Calculated properties

HfNb2Ir9 [P-3m1] by r²SCAN => E_form -0.7 eV atom⁻¹
CuInSn(11-20) slab [R-3m], 6.7 Å film by HSE06 => electronic density of states near the Fermi level (within about 0.2 eV) 0.399 states/eV per atom
InTaOBr4 [C2], sheet, 4 layers by TASK => conduction band minimum below the vacuum level 4.8 eV
digallium pentatelluride (Ga2Te5) [I4/m], gallium-site platinum, 1 in 8 by HSE06 => calculated largest energy gap near the Fermi level 0.615 eV, calculated E_LUMO − E_HOMO 0.000 eV [observed: Ga2Te5 (I4/m): smallest direct gap = 1.36 eV (film, optical absorption corrected for scattering)]
Y2CuGeBi [P63/mmc], Ta substituting for Y, 1 in 12 by OFR2 => electronic density of states near the Fermi level (within about 0.4 eV) 0.340 states/eV per atom
Ti2WCo3Ge3 [Amm2], (010) surface, 20.9 Å film by GGA-PBEsol => surface energy γ 2.6 J m⁻²
Fe12PtPd3 [Im-3m], palladium-site cadmium, 1 in 6 by r²SCAN (remark: doubtful: it includes the strain energy of another functional's geometry) => substitution energy E_sub 1.3 eV
SnTeS4 [Pmn21], sheet, 3 layers by TASK => ionisation energy 6.1 eV
SrAsH [R3m], neutral vacant hydrogen site, 48-atom cell by AM05 (remark: doubtful) => net spin magnetisation per cell 0.498 μ_B, maximum local spin moment 0.221 μ_B
Ca2YGa6, (10-10) film, about 13 Å thick ({11-20} on the underlying hexagonal axes), with Sr for the outermost Ca by HSE06 => electronic density of states near the Fermi level (within about 0.2 eV) 0.399 states/eV per atom
Co4Pt5Cu [P4/mmm] by r²SCAN => cell volume per atom 13 Å³ per atom
Ir2NiO6(001) slab [P42/mnm], 4.6 Å film by GGA-PBEsol (remark: doubtful) => work function φ 5.1 eV
Zn7Se5Te2 [R3m], neutral lithium in an interstitial position, 42-atom cell by HSE06 => calculated largest energy gap near the Fermi level 1.131 eV, calculated E_LUMO − E_HOMO 0.000 eV
yttrium tantalate (YTaO4) [Pmn21], (100) slab, 3.5 Å film by r²SCAN => surface energy γ 0.8 J m⁻²
V2MoMn [Fm-3m] by r2SCAN-L => electronic density of states near the Fermi level (within about 0.4 eV) 0.667 states/eV per atom
HfTiCu3 [P4/nmm] by MACE-MPA-0 (machine-learned potential) => cell volume per atom 15 Å³ per atom